Task: estimate the HSE06 hybrid DFT result for Ag₂MgSiS₄ (space group I4̄2m, #121).
Answer: Θ_D (elastic) 274.7 K

Task: estimate the HSE06+BSE result for RbCN (space group Pmmn, #59) (lattice parameters set to KCN values).
Answer: binding energy E_bind of the lowest momentum-direct exciton 3.058 eV, lowest optically allowed excitonic transition energy 3.897 eV and n_BSE(589 nm) 1.611

Q: What does DFT (PBEsol) give for RhAu₂CsCl₆ (space group R3̄, #148) (remark: doubtful)?
A: The low-frequency dielectric constant is 8.2.

Q: What does TASK give for ordered PbS₀.₅Se₀.₅ (space group R3̄m, #166)?
A: The theoretical band gap is 1.39 eV.
In experiments on PbS0.5Se0.5 (alloy, Fm-3m), the band gap is 0.33 eV (300 K).

Task: estimate the BLYP result for Sc₃N₂ (space group C2/m, #12).
Answer: electronic DOS in a window of about ±0.4 eV centered on the Fermi energy 0.387 states/eV per atom

Q: What does SevenNet-l3i5+D3(BJ) (machine-learned potential) give for MgHg3SSe2Te (space group Cm)?
A: The V/N is 29.1 Å³/atom.

Q: What does HSE06 hybrid DFT give for GaInKNaF₆ (space group F4̄3m, #216) (remark: without LO-TO splitting)?
A: The highest phonon wavenumber at q = 0 (without LO–TO splitting) is 531 cm⁻¹.

Task: estimate the rev-vdW-DF2+U result for MoScN₃ (space group Cmcm, #63).
Answer: theoretical band gap 0.34 eV

Task: estimate the PET-OMAD-S (machine-learned potential) result for Y6Zn4InGa (space group C2/m).
Answer: G_Hill 29.93 GPa, Hill-averaged Young's modulus 77.15 GPa, polycrystalline Poisson's ratio ν (Hill average) 0.289, speed of sound (longitudinal, polycrystalline) 4.089 km s⁻¹, v_t (polycrystal) 2.228 km s⁻¹ and Θ_D (elastic) 262.1 K

Q: What does revTPSS give for MgSiO3 (space group R3c) (at 1.5 GPa)?
A: The V/N is 8.4 Å³/atom.
When MgSiO3 (Pbca) at ambient pressure is measured, the volume is 10.39 Å³/atom (diffraction).

Q: What does DFT (PBEsol) give for Cd₃BeTe₄ (space group Amm2, #38)?
A: The V/N is 30.9 Å³/atom.

Q: What does PBEsol+DMFT give for Al₄NiRh₃ (space group P4/mmm, #123)?
A: The largest persistent d-electron local moment in the paramagnet is 0.081 μB, the largest instantaneous d-shell magnetic moment is 1.117 μB and the QP mass enhancement is 1.140.